Simulation summary

r²SCAN run on PbHfO3 (Pnma) finished: V/N = 15.0 Å3/atom; vs experimental value: PbHfO3 (Pbam): volume = 14.10 Å³/atom (100 K, diffraction)
r²SCAN run on NaSnF3 (R-3) finished: V/N = 19.2 Å3/atom
r2SCAN+U run on Mg9Ni4Al2O16 (P4/mmm) finished: V/N = 9.3 Å3/atom
r2SCAN+U run on NiMn(AsO4)F (C2/c) finished: V/N = 12.6 Å3/atom